GGA-PBEsol gives monoclinic La2WO6 (#12) a volume of 14.3 Å³/atom. As measured, La2WO6 (Pmn21) has a volume of 15.04 Å³/atom (298 K, diffraction).
r²SCAN predicts that trigonal Y2Pt3PdSn2 (#156) has a volume of 20.2 Å³/atom.
SevenNet-0 (machine-learned potential) predicts that tetragonal Y3ZnGa2 (#139) (ε_biax = +3% in the (001) plane) has a volume of 23.6 Å³/atom.
r²SCAN gives tetragonal Sr3TiFe2O9 (#123) (-0.8% [110] uniaxial strain) a volume of 11.5 Å³/atom.
CHGNet 0.3.0 (machine-learned potential) gives orthorhombic Sc2GaSb (#63) (-3.6% [001] uniaxial strain) a volume of 22.8 Å³/atom.
r²SCAN predicts that rhombohedral Ag3Cu3Sn2 (#160) has a volume of 16.5 Å³/atom.
GGA-PBEsol gives NaOsBr6 (R-3m) (at 1 GPa) a volume of 31.3 Å³/atom.
r²SCAN gives anatase TiO2 (ε_biax = -1% in the (001) plane) a volume of 11.4 Å³/atom. Experiment gives unstrained TiO2 (I41/amd) a volume of 12.01 Å³/atom (diffraction).
GGA-PBEsol gives rhombohedral Mg4Pt2PdAu (#166) a volume of 15.9 Å³/atom.
GGA-PBEsol predicts that rhombohedral K3TeO3F3 (#146) (remark: doubtful: two programs disagree under PBEsol) has a volume of 17.2 Å³/atom.
GGA-PBEsol predicts that trigonal Cr2PdTe6 (#162) (at 2 GPa) has a volume of 23.4 Å³/atom.
DFT-LDA predicts that simple hexagonal Si has a volume of 14.6 Å³/atom. As measured, Si (Fd-3m) has a volume of 20.02 Å³/atom (298 K, diffraction).
MACE-MPA-0 (machine-learned potential) predicts that tetragonal Ta3Co2 (#139) has a volume of 15.1 Å³/atom.
GGA-PBEsol predicts that Ba2Fe2O7 (Fd-3m) has a volume of 12.8 Å³/atom.
GGA-PBEsol gives orthorhombic InS (#58) (+1.5% [100] uniaxial strain) (remark: doubtful: it relaxed to a cell whose proportions differ from the given one's by over 8%) a volume of 23.1 Å³/atom. Experiment gives unstrained InS (Pnnm) a volume of 23.29 Å³/atom (diffraction).
r²SCAN predicts that AgCuCd4 (C2/m) has a volume of 18.4 Å³/atom.
PET-OMat-S (machine-learned potential) gives orthorhombic CaMgCu4O6 (#25) a volume of 11.4 Å³/atom.
PET-OMat-S (machine-learned potential) predicts that brownmillerite Ba2In2O5 (ε_biax = +0.5% in the (001) plane) has a volume of 17.8 Å³/atom. Experiment gives unstrained Ba2In2O5 (Ima2) a volume of 16.97 Å³/atom (diffraction).
PET-OMat-S (machine-learned potential) gives cubic CaPd5 (#216) a volume of 17.7 Å³/atom. When CaPd5 (P6/mmm) is measured, the volume is 16.15 Å³/atom (diffraction).
HSE predicts that tetragonal CrCoPt2 (#123) (ε_biax = +4.5% in the (001) plane) (remark: doubtful: the cells may be in different spin or electronic states, so their differences needn't come from the stated change) has a volume of 14.8 Å³/atom. In experiments on unstrained CrCoPt2 (P4/mmm), the volume is 13.66 Å³/atom (diffraction).
GGA-PBEsol gives monoclinic Ni2Co3RuSi4 (#12) a volume of 11.8 Å³/atom.
PET-OMat-S (machine-learned potential) gives cubic Pd7Cd (#225) (ε_biax = -2.4% in the (110) plane) a volume of 15.6 Å³/atom.
GGA-PBEsol gives rhombohedral Ag3CuSe2 (#155) (ε_biax = -0.5% in the (11-20) plane) a volume of 20.2 Å³/atom.
HSE predicts that trigonal TiVMn4 (#164) has a volume of 11.7 Å³/atom.
GGA-PBEsol predicts that monoclinic In5Sn2 (#12) (+0.5% [100] uniaxial strain) has a volume of 25.7 Å³/atom.
r²SCAN gives rhombohedral NiPbBr6 (#148) a volume of 28.7 Å³/atom.
PET-OMat-S+D3(BJ) (machine-learned potential) predicts that trigonal Hf2SnS5Se (#156) (ε_biax = +3% in the (0001) plane) has a volume of 23.2 Å³/atom.
rVV10 gives monoclinic C7H3F2Sb (#11) a volume of 13.1 Å³/atom.
rigid-ion Morse (force field) predicts that tetragonal Ba2Al2O5 (#123) (at 10 GPa) has a volume of 12.5 Å³/atom.
r2SCANh gives orthorhombic PbSiOSe2 (#19) a volume of 25.0 Å³/atom.
r²SCAN predicts that tetragonal Ru4Ir5 (#139) has a volume of 13.9 Å³/atom.
r²SCAN predicts that SrB2PtO6 (R-3) has a volume of 11.6 Å³/atom.